Simulation summary

Si2H2Se3 [P6_1] by HSE06 hybrid DFT -> calculated direct gap Eg^dir 3.95 eV, calculated energy gap including spin-orbit interaction 3.79 eV
Li2HfO3 [C2/c] by HSE06 hybrid DFT -> calculated direct gap Eg^dir 6.10 eV, calculated energy gap including spin-orbit interaction 5.99 eV
Mg5Al2Te8 [I-4m2] by HSE06 hybrid DFT -> calculated direct gap Eg^dir 2.29 eV, calculated energy gap including spin-orbit interaction 2.06 eV
Th3GeO4 [R-3m] by HSE06 hybrid DFT -> calculated direct gap Eg^dir 0.68 eV
Tl3Sr2YO8 [P2_1/m] by HSE06 hybrid DFT -> calculated direct gap Eg^dir 2.09 eV
cinnabar-type HgTe by HSE06 hybrid DFT -> calculated direct gap Eg^dir 1.19 eV, calculated energy gap including spin-orbit interaction 0.90 eV [experiment: HgTe (F-43m): band gap 0.0 eV (300 K), band gap 0 eV (a semimetal, at an unstated temperature)]
SrSi4N6 [Cm] by r2SCAN meta-GGA -> calculated direct gap Eg^dir 4.72 eV
Tl2Ge2O7 [Imma] by HSE06 hybrid DFT -> calculated direct gap Eg^dir 1.14 eV, calculated energy gap including spin-orbit interaction 1.14 eV
Na3CuTa2Sb2O12 [P4_2/n] by HSE06 hybrid DFT -> calculated direct gap Eg^dir 1.54 eV, calculated energy gap including spin-orbit interaction 1.50 eV
Be5Zn7P8 [P-4m2] by r2SCAN meta-GGA -> calculated direct gap Eg^dir 1.01 eV
BaZnO2 [P3_121] by HSE06 hybrid DFT -> calculated direct gap Eg^dir 3.96 eV
BiMgCdInO6 [R3] by HSE06 hybrid DFT -> calculated direct gap Eg^dir 2.10 eV, calculated energy gap including spin-orbit interaction 1.98 eV
BaCuAlSi2S7 [P3_1] by HSE06 hybrid DFT -> calculated direct gap Eg^dir 2.75 eV
CsZr2N3 [P-3m1] by r2SCAN meta-GGA -> calculated direct gap Eg^dir 2.05 eV
Ruddlesden-Popper SrLa2Al2O7 by HSE06 hybrid DFT -> calculated direct gap Eg^dir 4.68 eV
Zn5Si2O8(O2) [P4_2/ncm] by r2SCAN meta-GGA -> calculated direct gap Eg^dir 1.90 eV